Calculated properties

GaN (gallium nitride) (space group #136) was studied in MACE-MPA-0 (machine-learned potential), where its shear modulus (Hill average) equals 81.26 GPa, its Young's modulus (Hill average) equals 203.6 GPa, its elastic constant C11 equals 212.0 GPa, its elastic constant C12 equals 89.87 GPa, its elastic constant C13 equals 79.71 GPa and its elastic constant C33 equals 328.9 GPa. Experimentally, GaN (P63mc) has a Young's modulus of 294 GPa. Experimentally, GaN (hexagonal, P63mc) has a shear modulus of 121 GPa (Voigt average of measured single-crystal stiffnesses).
K4Au2PBi (space group Amm2) (+2% uniaxial strain along [100]) was studied in HSE, where its lattice constant a equals 6.796 Å, its lattice constant b equals 10.36 Å, its lattice constant c equals 7.534 Å, its density equals 4.950 g/cm³, its mean distance to the nearest neighbour equals 2.952 Å and its shortest distance from K to its first shell of neighbours equals 3.423 Å.
Within HSE06+D3(BJ), Sn2TaZrS8 (space group #10) (+2.4% biaxial strain in (100), no Poisson relaxation) is found to have a calculated band gap of 0.00 eV.
Li6LuSe8 (space group #225) was studied in GGA-PBEsol, where its volume equals 28.5 Å³/atom.
Sc2Ba2O5 (space group #12) was studied in GGA-PBEsol, where its volume equals 16.2 Å³/atom.
Hf2Se5S (space group Pm) was studied in GAM (remark: doubtful: it includes the strain energy of another functional's geometry), where its formation energy equals -0.61 eV/atom.
Ag2GeS3 (space group #36) (biaxial ε_∥ = +0.8%, (100) plane) was studied in GGA-PBEsol, where its hole mass (harmonic mean over directions) equals 0.848 m_e, its energy relative to the unstrained cell equals 0.657 meV/atom and its mean in-plane stress, positive in tension equals 0.650 GPa.
AgCu2ZrSe4 (space group I-42m) was studied in SevenNet-l3i5 (machine-learned potential), where its volume equals 24.8 Å³/atom.
Within HSE06+D3, C22Br14 (space group #12) is found to have a calculated smallest direct gap of 2.916 eV.
Within PBEsol+DMFT, PdTa2O6 (space group P-421m) is found to have a largest lasting moment of a d shell in the paramagnet of 1.645 μB and a largest instantaneous moment of a d shell of 1.754 μB.
Sc3VCo4 (space group R-3m) was studied in GGA-PBEsol, where its volume equals 13.9 Å³/atom.
Pt4GeSe5 (space group #166) was studied in r²SCAN, where its formation energy equals -0.07 eV/atom.
GaHf4O8 (space group #216) was studied in TPSS, where its calculated band gap equals 0.00 eV.
Within PET-OMAD-S (machine-learned potential), Pb2PtLaSi (space group #107) (-2.4% [110] uniaxial strain) is found to have a volume of 24.1 Å³/atom.
Within GGA-PBEsol, KCuC2N2 (space group R-3m) is found to have a formation energy of 0.04 eV/atom.
AlFeRu2 (space group #225) (biaxial ε_∥ = +0.8%, (110) plane) was studied in r²SCAN (remark: not the ground state), where its net magnetic moment equals 0.81 μB/atom.
Within r2SCAN+rVV10, Ta2NiSe6 (space group #12) (under 1.5 GPa) is found to have a volume of 21.0 Å³/atom.
MnGaGe (space group P4/nmm) (+2.4% biaxial strain in the (001) plane) was studied in LDA+SOC, where its net magnetic moment equals 0.50 μB/atom. When unstrained MnGaGe (P4/nmm) is measured, the saturation moment per atom is 0.5533 μB (4.2 K, saturation magnetization).
CdBaO2 (space group #123) was studied in GGA-PBEsol (remark: without LO-TO splitting), where its highest zone-center phonon frequency equals 385 cm-1.
Within PET-MAD-S 1.6 (machine-learned potential), TaPdF6 (space group #225) is found to have a lowest optical phonon at the zone centre (negative if imaginary) of -47.15 cm⁻¹.
Within optB86b-vdW, Al2Cu12MgLi (space group #44) (biaxial ε_∥ = +1.6%, (010) plane) is found to have a density of states within about 0.4 eV of the Fermi level of 0.276 states/eV per atom.
Within r²SCAN, FeCo4Ga3 (space group R-3m) (remark: doubtful: it includes the strain energy of another functional's geometry) is found to have a formation energy of -0.20 eV/atom.
Within mBEEF, MoNbSiC3 (space group #156) is found to have a density of states within about 0.4 eV of the Fermi level of 0.340 states/eV per atom.
C4H10 (space group P21/c) (at 4 GPa) was studied in GLLB-SC, where its mean electron effective mass equals 1.92 m_e.
Fe2MnPd (space group Fm-3m) was studied in r²SCAN, where its net magnetic moment equals 2.54 μB/atom.
Within rMGGAC, CsNa2As (space group R-3m) is found to have a calculated smallest direct gap of 1.014 eV.
Al3GaMn (space group #74) was studied in GGA-PBEsol, where its net magnetic moment equals 0.11 μB/atom.
CdCu2SiS2Se2 (space group #5) was studied in mTASK, where its mean electron effective mass equals 0.22 m_e.
Within optPBE-vdW, CdFeSi5 (space group #40) is found to have a volume of 16.2 Å³/atom.
tetragonal palladium(II) fluoride (Pnnm starting model) was studied in PET-MAD-S 1.6 (machine-learned potential), where its energy relative to the rutile structure equals 0.00 meV/atom.
Within GGA-PBEsol, Cd3Sn3Se5Te (space group #99) is found to have a volume of 25.2 Å³/atom.
L10 PtCo (space group #123) (biaxial ε_∥ = -1.5%, (001) plane) was studied in WC, where its net magnetic moment equals 1.07 μB/atom. As measured, unstrained PtCo (P4/mmm) has a net moment of 1.2 μB/atom.